BaLa2MnS5 (I4/mcm): calculated and measured properties

Néel temperature
- lab: 58.5 K (by magnetic susceptibility and specific heat, on a polycrystal)
- calculated, r²SCAN: 67 K

Volume
- lab: 24.61 Å³/atom (diffraction)
- lab: 24.40 Å³/atom (diffraction)
- calculated, PBE: 24.49 Å³/atom
- calculated, r²SCAN: 24.7 Å³/atom